vuorelainenite (MnV2O4) / rev-vdW-DF2 / volume per atom: 10.6 Å^3/atom; vs experimental value: volume 11.04 Å³/atom (diffraction)
LaPdBi in F-43m / vdW-DF3-opt2 / volume per atom: 27.3 Å^3/atom
A15 Mo3Al / r²SCAN / volume per atom: 15.2 Å^3/atom
Ni2In-type MnPtGa / r2SCAN+rVV10 / volume per atom: 14.9 Å^3/atom; vs experimental value: volume 15.08 Å³/atom (diffraction)